Computed values

alpha-Bi$_2$SeO$_5$ by r2SCAN+D3(BJ) → V/N 15.8 Å³/atom; vs measured: volume = 15.91 Å³/atom (293 K, diffraction)